Simulation summary

Crystal & Symmetry & Case & Method & Remark & Result & experiment \\
\hline
chalcopyrite AgAlS2 & I-42d & - & r2SCAN meta-GGA & - & electronic dielectric permittivity ε_el (r2SCAN meta-GGA) 5.29 & - \\
Tb2Al3Ge4 & Cmce & - & DFT (PBEsol) & - & V/N 18.9 A^3/atom & - \\
Y2O2(O2) & C2/m & (201) surface & r2SCAN+rVV10 & - & γ_surf 1.26 J/m^2 & - \\
Th3PN3 & R3m & temperature: 600, bands: hse06, doping: 19 & r2SCAN's bands fitted to HSE06's (with spin-orbit coupling) & - & bandgap of the input band structure (HSE06 with spin-orbit coupling, negative if the bands overlap) 1.91 eV & - \\
Ta3VRu2 & Cmmm & - & the Boltzmann equation for a metal (on r2SCAN's electron-phonon coupling, with PBEsol's spin-orbit correction) & - & conduction-electron mean free path at 300 K calculated with r2SCAN plus any correction for spin-orbit interaction 7.8 nm; resistivity due to phonon scattering at 300 K, calculated with the r2SCAN functional and any correction for spin-orbit interaction 39.16 uOhm cm; 300 K resistivity of 8-nm-wide square nanowires from r2SCAN, corrected for spin-orbit interaction where applicable 62.2 uOhm cm; Drude relaxation time at 300 K 16.9 fs; resistivity along the most resistive direction divided by that along the least resistive (r²SCAN, any spin-orbit correction included) 1.15; phonon-limited resistivity at 300 K along the most conductive direction (r2SCAN, with any spin-orbit correction) 36.93 uOhm cm & - \\
hexagonal dysprosium indate & - & temperature: 300, mass of: In, mass: 36.0 & Boltzmann equation in r2SCAN, with In's mass set to 36 & - & average lattice thermal conductivity at 300 K (BTE, r2SCAN) with the atomic mass of one element changed 11.94 W/(m·K); phonon thermal conductivity κ_ph in the highest-κ direction at 300 K, from the Boltzmann equation with r2SCAN and a modified mass for one element 12.04 W/(m·K); lattice thermal conductivity along the least conductive direction at 300 K (BTE, r2SCAN, one element's atomic mass modified) 11.74 W/(m·K); ratio of κ_ph along the most conductive direction to that along the least conductive at 300 K with one element assigned a different mass (Boltzmann transport, r²SCAN meta-GGA) 1.03; mean phonon thermal conductivity of the isotopically pure crystal at 300 K from the Boltzmann transport equation in r2SCAN, with the mass of one element altered 12.04 W/(m·K); r²SCAN BTE mode-averaged phonon linewidth normalized by frequency at 300 K with mass substitution on one element 1.82 % & - \\
Bi2MgMnO6 & P2_1/c & - & Meep, on r2SCAN with the gap of HSE06 & - & WGP extinction ratio at 365 nm 9.9 dB; transmittance of the wire-grid polariser at a wavelength of 365 nm 81 % & - \\
Sr4ZrO6 & R-3c & temperature: 300, mass of: Zr, mass: 178.5 & Boltzmann equation in the hybrid HSE06, with Zr's mass set to 178.5 & - & ⟨κ_l⟩ (300 K, BTE, HSE06, one element assigned a different mass) 2.48 W/(m·K); phonon thermal conductivity κ_ph in the best heat-conducting direction at 300 K from HSE06 Boltzmann transport, with the mass of one atomic species altered 3.23 W/(m·K); phonon thermal conductivity κ_ph in the lowest-κ direction at 300 K, from the Boltzmann equation with the HSE06 hybrid functional and a modified mass for one element 2.11 W/(m·K); ratio of maximum to minimum directional lattice thermal conductivity at 300 K from the Boltzmann transport equation with HSE06 and a modified atomic mass for one element 1.53; average isotopically pure lattice thermal conductivity at 300 K (BTE, HSE06, atomic mass of one element changed) 2.49 W/(m·K); HSE06-BTE average phonon linewidth normalized by frequency at 300 K with mass substitution on one element 3.40 % & - \\
Ca3(BO3)P (0001) surface & P6_3/mmc & - & r2SCAN+rVV10 & may be polar & γ_surf 1.29 J/m^2 & - \\
Rb2HgSnTe4 & I-42m & - & r2SCAN meta-GGA & - & magnetization M 0.00 Bohr magnetons per atom & - \\
NaZn2GaTe4 (1 0 2) surface & I-42m & - & r2SCAN meta-GGA & - & E_vac − E_VBM 5.42 eV & - \\
LaRhGa4Ge2 & R-3m & - & r2SCAN meta-GGA & - & V/N 20.2 A^3/atom & - \\
BaSrY4O8 & Pmc2_1 & - & r2SCAN meta-GGA & - & shear elastic modulus 66 GPa; modulus of elasticity 167 GPa & - \\
ZrNbC2 & R-3m & - & r2SCAN with the coupling to phonons & - & electronic heat capacity coefficient γ_el (r2SCAN functional) 4.67 mJ/(mol K²) & - \\
SrCaSi & Pnma & - & optB86b-vdW & - & V/N 29.5 A^3/atom & volume = 30.63 Å³/atom (diffraction) \\
HgSO4 (mercuric sulfate) & Pmn2_1 & - & HSE06 hybrid DFT & - & calculated E_g (direct) 3.78 eV & - \\
Mn2GaGe (1 0 2) surface & P2_1 & - & r2SCAN meta-GGA & - & work function Φ 4.20 eV & - \\
BaCaSn & Pnma & - & Meep, on r2SCAN with the gap of HSE06 & - & efficiency of one zone of a flat lens at a wavelength of 633 nm 11 % & - \\
Zr2Be2In & P4/mbm & - & a learned potential, harmonic, on a structure that the potential relaxed and DFT didn't & - & frequency of the softest zone-centre optic mode with a machine-learning interatomic potential (negative when imaginary) 122 cm-1; maximum phonon frequency at Γ from a machine-learned interatomic potential (no NAC) 550 cm-1; lowest phonon frequency at cell-doubling wavevectors from a machine-learning potential (negative if imaginary) 85 cm-1; frequency of the most unstable phonon mode with a machine-learned interatomic potential (negative, or 0 if all modes are stable) 0 cm-1; MLIP maximum phonon frequency 550 cm-1; mean phonon frequency ⟨ω⟩ (MLIP) 271 cm-1 & - \\
La6CoHg2 & Amm2 & - & r2SCAN, for the best-conducting or the mean polarisation & above a zero of ε1 at 0.30 eV that is too damped to count & energy of the first plasmon for the polarisation of highest conductivity or averaged over polarisations 10.19 eV & - \\
Sr3CeS7 & Imm2 & - & HSE06 hybrid DFT & - & calculated E_g (direct) 2.04 eV & - \\
Nb3B4 & Immm & - & r2SCAN meta-GGA & - & ρ_ph(300 K) along the most conductive axis 8.02 uOhm cm & - \\
YAlCO & P6_3mc & - & HSE06 hybrid DFT & - & magnetization M 0.00 Bohr magnetons per atom & - \\
1T-silicon disulfide & - & - & r2SCAN+rVV10 & - & phonon MFP at 50% of cumulative κ_L at 300 K from the Boltzmann transport equation with r2SCAN 29.9 nm; four-phonon scattering fraction for heat-carrying modes at 300 K from the Boltzmann transport equation with r2SCAN 4.0 % & - \\